MS2 gives SrGaGeH (P3m1) (+3% biaxial strain in the (0001) plane) an E$_{strain}$ of 14.84 meV/atom and a mean in-plane stress (negative in compression) of 4.190 GPa. GGA-PBE predicts that AuCu3-type ScGa$_{3}$ (-2.25% biaxial strain parallel to (111)) (remark: without LO-TO splitting) has a highest optical phonon frequency at Γ of 259 cm⁻¹. PET-OMAD-S (machine-learned potential) gives tetragonal platinum(II) sulfide (at 5 GPa) an atomic volume of 17.6 Å³ per atom. In experiments on PtS (P42/mmc) at ambient pressure, the volume is 18.36 Å³/atom (diffraction). GGA-PBEsol gives B1 strontium oxide (at 12 GPa) an atomic volume of 15.3 Å³ per atom. Experiment gives SrO (Fm-3m) at ambient pressure a volume of 14.99 Å³/atom (diffraction). GGA-PBEsol gives GaBNP (P3m1) a calculated electronic band gap of 0.44 eV. r²SCAN+D3(BJ) predicts that w-BN (P63mc) has an atomic volume of 5.8 Å³ per atom. When BN (F-43m) is measured, the volume is 5.91 Å³/atom (diffraction). PBE+D3(BJ) gives blue gold (AuIn$_{2}$) (+0.8% biaxial strain parallel to (001)) a near-Fermi-level density of states (DOS, window half-width ≈ 0.2 eV) of 0.344 states/eV per atom and a ⟨v$_{F}$⟩ of 11.44 10⁵ m/s. GGA-PBEsol gives trigonal Hf$_{2}$TiCN$_{2}$ (P-3m1) (at the lattice parameters of Hf$_{2}$ZrCN$_{2}$) a near-Fermi-level density of states (DOS, window half-width ≈ 0.2 eV) of 0.364 states/eV per atom, a Drude ħω_p (rms average over x, y and z) of 5.614 eV, a Drude ħω_p (ab-plane component) of 5.766 eV, an unscreened plasma frequency along c of 5.295 eV, an orientation-averaged ρλ product of 9.925 10⁻¹⁶ Ω m² and an in-plane ρλ product of 9.109 10⁻¹⁶ Ω m². PET-OMAD-S (machine-learned potential) predicts that cubic YPd$_{2}$In (Fm-3m) has an atomic volume of 18.7 Å³ per atom. GFN1-xTB (tight binding) predicts that wurtzite germanium carbide (-1% biaxial strain parallel to (0001)) has an E$_{strain}$ of 3.115 meV/atom and a mean in-plane stress (negative in compression) of -4.074 GPa. GGA-PBEsol predicts that Li2AgGe (F-43m) has a near-Fermi-level density of states (DOS, window half-width ≈ 0.2 eV) of 0.266 states/eV per atom, a ⟨v$_{F}$⟩ of 9.496 10⁵ m/s, a Voigt–Reuss–Hill shear modulus of 32.98 GPa, an E$_{Hill}$ of 83.72 GPa, a single-crystal elastic constant C11 of 77.45 GPa and a single-crystal elastic constant C12 of 51.99 GPa. LDA gives LiMgPtSn (F-43m) a near-Fermi-level density of states (DOS, window half-width ≈ 0.2 eV) of 0.264 states/eV per atom and a ⟨v$_{F}$⟩ of 9.880 10⁵ m/s. PET-OMat-S (machine-learned potential) gives body-centered cubic barium (at 3 GPa) an atomic volume of 50.0 Å³ per atom. When Ba (Im-3m) at ambient pressure is measured, the volume is 62.50 Å³/atom (5 K, diffraction). GGA-PBEsol predicts that C54 TiSi2 (Fddd) (-0.75% uniaxial strain along [010]) has a λ$_{ep}$ of 0.267 and an electron mean free path λ (300 K) of 12.61 nm. r²SCAN gives zinc-blende CdTe (F-43m) (at 4 GPa) a hole effective mass m$_{h}$* harmonically averaged over directions of 0.216 m0. As measured, CdTe (F-43m) at ambient pressure has a hole mass of 0.72 m_e. MACE-MPA-0 (machine-learned potential) predicts that MgZnO2 (P3m1) (+0.75% biaxial strain in the (0001) plane) has an atomic volume of 12.3 Å³ per atom. GGA-PBEsol predicts that trigonal Ti$_{4}$Mo$_{2}$CN (P-3m1) has a near-Fermi-level density of states (DOS, window half-width ≈ 0.2 eV) of 0.861 states/eV per atom. GGA-PBEsol gives cubic RuPd$_{3}$ (Pm-3m) an atomic volume of 14.2 Å³ per atom. PBEsol on HSE06 bands + spin-orbit coupling predicts that wurtzite beryllium oxide has an electron mobility (directional average, 300 K) of 455.8 cm²/Vs, a mobility of electrons within the basal plane at T = 300 K of 457.4 cm²/Vs, a μ$_{e}$ along c at 300 K of 452.6 cm²/Vs, a mean mobility of electrons parallel to the strained plane at T = 300 K of 457.4 cm²/Vs and an electron mobility perpendicular to the strained plane at 300 K of 452.6 cm²/Vs. GFN1-xTB (tight binding) gives cubic boron arsenide (F-43m) (under uniaxial strain of +2.4% in the [111] direction) an atomic volume of 13.3 Å³ per atom. In the lab, unstrained BAs (F-43m) shows a volume of 13.63 Å³/atom (diffraction). r²SCAN predicts that tetragonal LaNi$_{2}$Si$_{2}$ (I4/mmm) has an out-of-plane (c-axis) ρλ product of 10.60 10⁻¹⁶ Ω m². GGA-PBEsol predicts that InGaPSb (P4mm) has a bulk elastic modulus of 50 GPa. AM05 gives B2 MgY (Pm-3m) (+2.4% uniaxial strain along [110]) an atomic volume of 27.1 Å³ per atom. Experiment gives unstrained MgY (Pm-3m) a volume of 27.65 Å³/atom (diffraction). GGA-PBEsol gives tetragonal Ca$_{2}$ZnN$_{2}$ (I4/mmm) a unit-cell parameter a of 3.550 angstrom, a c lattice constant of 12.46 angstrom, a crystallographic density D$_{x}$ of 3.670 g/cm³, a mean nearest-neighbor separation of 2.044 angstrom and a Ca–neighbour distance averaged over the 5 closest atoms of 2.490 angstrom. In experiments on it, a = 3.583, c = 12.658 Å (diffraction).